DFT results

compound  space group  case  theory  remark  result  expt.
RuCoNi  I4mm  -  PBEsol  -  electronic density of states at the Fermi level N(EF) 1.394 states/eV per atom; ⟨vF⟩ 3.156 10⁵ m/s; near-EF spin polarization -1.65 %; largest on-site spin moment 1.129 Bohr magnetons  -
KGaSTe  R3m  -  revPBE+D3(BJ)  doubtful  hole conductivity effective mass (directional harmonic mean) 1.102 m_0  -
NbMoN2  P3m1  -  PET-OMat-S (machine-learned potential)  -  G_Hill 24.30 GPa; E_VRH 70.51 GPa; elastic modulus C11 245.3 GPa; elastic modulus C12 210.8 GPa; elastic modulus C13 212.5 GPa; elastic modulus C33 479.4 GPa  -
CoRuSi4  P4/mmm  -  r²SCAN  -  electronic density of states at the Fermi level N(EF) 0.358 states/eV per atom  -
ordered In0.6Ga0.4P  R3m  -  PET-OMat-S (machine-learned potential)  -  ΔHf -0.28 eV/atom  -
GaAlN2  P3m1  -  LDA  doubtful: it includes the strain energy of another functional's geometry  energy relative to the Pmn21 phase 2.95 meV/atom  -
Na2MgSe2  Ibam  +2.4% uniaxial strain parallel to [001]  PBEsol  without LO-TO splitting  ω_max(Γ) 345 cm⁻¹  -
ZnCuRh4O8  F-43m  under biaxial strain of -1.2% in the (111) plane  PBE+U  -  electronic DOS in a window of about ±0.4 eV centered on the Fermi energy 0.382 states/eV per atom; E_strained − E_unstrained 2.551 meV/atom; average in-plane normal stress (+ tensile, − compressive) -2.826 GPa  -
rock-salt InN  -  under biaxial strain of +0.75% in the (001) plane  LDA  doubtful  electronic DOS in a window of about ±0.2 eV centered on the Fermi energy 0.016 states/eV per atom  -
La2YLuO6  P21/c  under biaxial strain of +2% in the (001) plane  MACE-MPA-0 (machine-learned potential)  -  E_strained − E_unstrained 8.577 meV/atom; average in-plane normal stress (+ tensile, − compressive) 4.432 GPa  -
LiCaAlF6 (LiCAF)  -  under biaxial strain of -1% in the (0001) plane  PET-OMAD-S (machine-learned potential)  -  atomic volume 11.5 Å³/atom  unstrained LiCaAlF6 (P-31c): volume = 11.57 Å³/atom (diffraction)
GaAl2  P-3m1  -  PET-OMat-S (machine-learned potential)  -  atomic volume 17.1 Å³/atom  -